{"compound": "Cd2V2O7 (cadmium pyrovanadate)", "space_group": "P-31m, #162", "method": "r2SCAN+U", "V/N [Å³/atom]": 17, "experiment": "Cd2V2O7 (P-1): volume = 12.79 Å³/atom (296 K, diffraction)"}
{"compound": "BaSiZn", "space_group": "P4/nmm, #129", "method": "r²SCAN", "V/N [Å³/atom]": 26, "experiment": "BaSiZn (P63/mmc): volume = 26.90 Å³/atom (diffraction)"}